Simulation summary

tetragonal CuAl2AsS2 (No. 119) by WC → lowest ω_opt(Γ) (< 0 if imaginary) 73.35 1/cm
tetragonal TaNbN (No. 129) by r2SCAN meta-GGA → V/N 13.1 Å³ per atom
MgYAgAu (I4/mmm) by DFT-LDA → bulk modulus K 96 GPa
In4GaP5 (I-4) by PET-MAD-S 1.6 (machine-learned potential) → formation enthalpy -0.40 eV per atom
Fr2TlIn3Cl6 (Amm2) by r2SCAN meta-GGA (remark: doubtful: the cell and its end members may not have kept one structure) → formation energy referenced to the I4/mmm phases of FrTl2Cl3 and FrIn2Cl3 -11.90 meV per atom
orthorhombic ZrCu2Ni2Ga (No. 44) by r2SCAN meta-GGA → longest Ga bond length in the first coordination shell 2.992 Å
orthorhombic FrLiMgTeSe (No. 20) by r2SCAN+SOC → CBM effective mass 0.22 mₑ
YAlO3 (P21/m) by optB88-vdW → formation enthalpy -3.70 eV per atom [measured: YAlO3 (perovskite, Pnma): formation enthalpy -1813.4 kJ/mol, or -3.7589 eV/atom (298 K)]
orthorhombic MnFe2 (No. 63), ε_biax = +1.2% in the (100) plane by r2SCAN meta-GGA → V/N 10.2 Å³ per atom
rhombohedral Pb4SSe2Te (No. 160), ε_biax = +1.5% in the (11-20) plane by DFT (PBEsol) → V/N 29.4 Å³ per atom
rhombohedral Sc2SeS (No. 166) by optB88-vdW → V/N 19.1 Å³ per atom
hexagonal Hf2TiMnAl3 (No. 183) by r2SCAN meta-GGA (remark: doubtful) → V/N 17.3 Å³ per atom
monoclinic CaGa4O7 (No. 15) by r2SCAN+D3(BJ)-ATM (remark: doubtful: it includes the strain energy of another functional's geometry) → formation enthalpy -2.33 eV per atom
tetragonal La2Mn4Al3GaC2 (No. 107) by MACE-MPA-0 (machine-learned potential) → formation enthalpy -0.35 eV per atom
Pd7Co (Fm-3m) by EAM (force field) → bulk modulus K 202 GPa
tetragonal Mg4RhNi (No. 97) by HSE06 hybrid DFT → V/N 17.7 Å³ per atom
NbVP (P-62m) by DFT (PBEsol) → formation enthalpy -0.97 eV per atom
rhombohedral AuGeP (No. 160) by HSE06 hybrid DFT → computed bandgap energy 1.39 eV
rhombohedral Mg3Ta2O8 (No. 166) by r2SCAN+rVV10 → computed Eg (direct) 5.166 eV
trigonal Pb2SnSTe2 (No. 156) by HISS → computed bandgap energy 0.87 eV
orthorhombic Sn3PbSi2 (No. 44) by PET-OMAD-S (machine-learned potential) → modulus of rigidity (Hill average) 19.64 GPa, E_Hill 51.70 GPa, νH 0.316, vL (polycrystal) 3.593 km/s, transverse acoustic velocity vT in polycrystalline form 1.862 km/s, Debye characteristic temperature from elastic data 199.1 K
ZnGa2O4 (Imma) by PET-OMat-S (machine-learned potential) → V/N 10.7 Å³ per atom
trigonal Rb2LiIrBr6 (No. 164), ε_biax = +1.2% in the (11-20) plane by PET-OMat-S (machine-learned potential) → V/N 33.3 Å³ per atom
cubic AgZrRuRh (No. 216) by DFT-LDA → V/N 15.5 Å³ per atom
rhombohedral CdIn2SnO6 (No. 146), +3% [1-100] uniaxial strain by r2SCAN meta-GGA → computed Eg (direct) 1.577 eV
TaMn4Ru (F-43m), -1% biaxial strain in the (111) plane by r2SCAN meta-GGA → lowest ω_opt(Γ) (< 0 if imaginary) 109.9 1/cm
Cs2PbCl2At2 (I4/mmm), at 1.5 GPa by r2SCAN meta-GGA (remark: without LO-TO splitting) → ω_max(Γ) 157 1/cm
BaIn2Ga2 (I4/mmm), at 6 GPa by r2SCAN meta-GGA (remark: without LO-TO splitting) → ω_max(Γ) 248 1/cm
cubic Ca6HfO8 (No. 225) by AM05 → V/N 14.3 Å³ per atom
MgSiO3 (C2/m) by PET-OMAD-S (machine-learned potential) → modulus of rigidity (Hill average) 88.04 GPa, E_Hill 216.1 GPa, νH 0.228, vL (polycrystal) 8.669 km/s, transverse acoustic velocity vT in polycrystalline form 5.149 km/s, Debye characteristic temperature from elastic data 786.9 K [measured: MgSiO3 (Pnma): longitudinal speed of sound 11.03 km/s (isotropic average of Brillouin elastic constants); MgSiO3 (bridgmanite (perovskite)): shear modulus 175 GPa (polycrystal, 298 K, Brillouin scattering); MgSiO3 (enstatite, Pbca): Poisson's ratio 0.22, Debye temperature 734 K (298 K, from elastic constants); MgSiO3 (perovskite, Pnma): transverse speed of sound 6.69 km/s (298 K, isotropic average); MgSiO3 (phase not stated): Young's modulus 90 GPa (ceramic)]
monoclinic V3C2N (No. 12) by HSE06 hybrid DFT → density of states within about 0.4 eV of the Fermi energy 0.435 states/eV per atom
monoclinic YSc4InN6 (No. 6) by r2SCAN meta-GGA → V/N 12.1 Å³ per atom